Calculated properties

Crystal  Space group  Case  Functional  Remark  Result  experiment
monoclinic In₃Tl₂Br₃I₂  C2/m  -  PET-OMAD-S (machine-learned potential)  -  E_form -0.68 eV atom⁻¹  -
orthorhombic aluminium tetraoxycarbide (Al₄CO₄)  Cmc2₁  under uniaxial strain of +0.75% in the [001] direction  CHGNet 0.3.0 (machine-learned potential)  without LO-TO splitting  maximum zone-center phonon frequency (no LO-TO splitting) 793 cm-1  -
YRuAl  P-62m  -  HSEsol  -  bulk modulus 125 GPa  -
trigonal Y₂BaS₃  P3̄m1  -  DFT (PBEsol)  doubtful  c-axis resistivity scaling figure of merit (ρ_0λ) 24.26 10⁻¹⁶ Ω m²  -
tetragonal SnHgCuNaSe₄  I4̄  -  PET-MAD-S 1.6 (machine-learned potential)  without LO-TO splitting  maximum zone-center phonon frequency (no LO-TO splitting) 230 cm-1  -
LiGaSe2  P-4m2  -  DFT (PBEsol)  doubtful  static relative permittivity 9.0  -
tetragonal AgCoV₄  P4/mmm  keeping the Ti₄CoAg lattice  DFT (PBEsol)  -  total magnetic moment per atom 0.46 μ_B/atom  -
CaRhP  P63/mmc  -  revTPSS  -  electronic density of states near the Fermi level (within about 0.2 eV) 0.650 states/eV per atom  -
cubic InGaYLa  F4̄3m  -  OFR2  -  electronic density of states near the Fermi level (within about 0.2 eV) 0.497 states/eV per atom; ⟨v_F⟩ 4.499 10⁵ m/s  -
trigonal SrLi₂Se₂  P3̄m1  -  hybrid DFT (HSE06)  -  calculated electronic band gap 3.83 eV  -
Lu2S  P63mc  -  DFT (r2SCAN)  -  mean atomic volume 23.4 Å3/atom  -
FeNbO4  Pnc2  on the lattice of ScNbO4  MVS  -  highest spin magnetic moment among all atomic sites 4.187 μ_B  -
hexagonal InTmGd  P6₃/mmc  -  hybrid DFT (HSE06)  doubtful: it includes the strain energy of another functional's geometry  mixing energy relative to Tm₂In and Gd₂In in the P63/mmc structure 92.67 meV per atom  -
hexagonal magnesium boronitride (Mg₃BN₃)  P6₃/m  -  rSCAN  -  m_e* 0.33 m₀  -
monoclinic ordered Ti₅Al₀.₅Ga₀.₅  C2/m  -  DFT (r2SCAN)  -  calculated electronic band gap 0.00 eV  -
tetragonal CuLi₄Si  P4/mmm  -  hybrid DFT (HSE06)  -  E_form 0.16 eV atom⁻¹  -
tetragonal Al₂AgPd  P4/mmm  -  SCAN  -  electronic density of states near the Fermi level (within about 0.2 eV) 0.205 states/eV per atom; ⟨v_F⟩ 12.05 10⁵ m/s  -
tetragonal SnCuAg₂  P4/mmm  keeping the Pd₂CuSn lattice  DFT (r2SCAN)  -  300 K lattice-scattering resistivity in the basal plane 5.070 μΩ cm; c-axis resistivity due to electron-phonon scattering at room temperature 5.232 μΩ cm; λ 0.289; electronic mean free path ℓ at room temperature 17.61 nm  -
rhombohedral ZnCdMg₂S₄  R3m  -  r2SCAN+D3(BJ)  -  orientationally averaged electronic relative permittivity ε_r,∞ 6.334; n_∞ (orientational average) 2.517  -
tetragonal AlCoTi  I4mm  under uniaxial strain of -1.5% in the [001] direction  DFT (PBEsol)  -  mean atomic volume 13.2 Å3/atom  -
tetragonal InHg₂AgSe₄  I4̄2m  -  hybrid DFT (HSE06)  -  calculated electronic band gap 0.35 eV  -
coesite (SiO2)  C2/c  -  DFT (PBEsol)  -  mean atomic volume 11.6 Å3/atom  volume = 11.39 Å³/atom (diffraction)
trigonal InHgTlCl₆  P312  -  DFT (PBEsol)  -  lowest optical phonon frequency at Γ (imaginary shown as negative) 29.21 cm-1; orientationally averaged electronic relative permittivity ε_r,∞ 3.700; n_∞ (orientational average) 1.923  -
CdHg3SSeTe2  Cm  -  Stillinger-Weber (force field)  -  bulk modulus 49 GPa  -